| crystal | symmetry | system | theory | remark | result | measured |
|---|---|---|---|---|---|---|
| A7 antimony | - | - | PW91 | doubtful | density of states within about 0.4 eV of the Fermi energy 0.174 states/eV per atom | - |
| VFeCl6 | - | sheet | revPBE | - | maximum local spin moment 3.830 Bohr magnetons | - |
| anatase-type ZrO2 | I41/amd | - | LDA | doubtful: it includes the strain energy of another functional's geometry | energy relative to the fluorite phase 60.96 meV per atom | - |
| tetragonal Ti2TaCo3 intermetallic | P4/mmm, #123 | in the Ti2TaRu3 lattice | LDA | - | density of states within about 0.2 eV of the Fermi energy 1.356 states/eV per atom | - |
| orthorhombic FeCoNi2 intermetallic | Pmm2, #25 | - | optB86b-vdW | - | density of states within about 0.2 eV of the Fermi energy 0.761 states/eV per atom; spin polarization ratio near the Fermi energy -59.28 %; maximum local spin moment 2.773 Bohr magnetons | - |
| rhombohedral Ru2Co2NiSi10 (ruthenium cobalt nickel silicide) | R3m, #160 | ε_[0001] = +1.5%, uniaxial | SevenNet-0 (machine-learned potential) | - | elastic strain energy 0.816 meV per atom; uniaxial stress σ (positive in tension) 1.287 GPa | - |
| rhombohedral Cu5As (copper arsenide) | R32, #155 | - | SevenNet-l3i5 (machine-learned potential) | - | formation energy 0.05 eV atom⁻¹ | - |
| K3TaNb2O9 | Cm | +2% biaxial strain in the (100) plane | PBEsol | - | atomic volume 13.1 Å3/atom | - |
| rhombohedral BTO | R3m, #160 | ε_[0001] = -0.8%, uniaxial | PBE | - | elastic strain energy 0.604 meV per atom; uniaxial stress σ (positive in tension) -1.618 GPa | - |
| rutile-type silica | - | - | GW (G₀W₀@PBE) | - | theoretical electronic band gap 8.22 eV | optical gap = 8.75 eV (single crystal, 290 K, optical absorption threshold) |
| YB6 | Pm-3m | - | r2SCAN | - | frequency of the lowest Γ-point optical mode (negative values denote imaginary frequencies) 118.0 cm^-1 | - |
| orthorhombic CuInSnO4 (copper indium tin oxide) | Pmc21, #26 | - | r2SCAN | - | formation energy -1.35 eV atom⁻¹ | - |
| HgAl2S4 | I-4 | at 2 GPa | PBEsol | - | a 5.428 Å; lattice parameter c 10.10 Å; theoretical density 4.274 g cm⁻³; mean distance to the closest neighbouring atom 2.292 Å | HgAl2S4 (defect chalcopyrite, I-4) at ambient pressure: a = 5.488, c = 10.26 Å (298 K); HgAl2S4 (tetragonal, chalcopyrite type, I-4) at ambient pressure: density = 4.11 g/cm³ (X-ray density) |
| TaVC2 | P-6 | - | revPBE | - | formation energy -0.06 eV atom⁻¹ | - |
| hexagonal EuPd2Zn2Al intermetallic | P6/mmm, #191 | - | PBE+U | - | maximum local spin moment 6.730 Bohr magnetons | - |
| trigonal ordered Cd0.25Hg0.25Zn0.5S | P3m1, #156 | - | PBE | - | bulk modulus 58 GPa | - |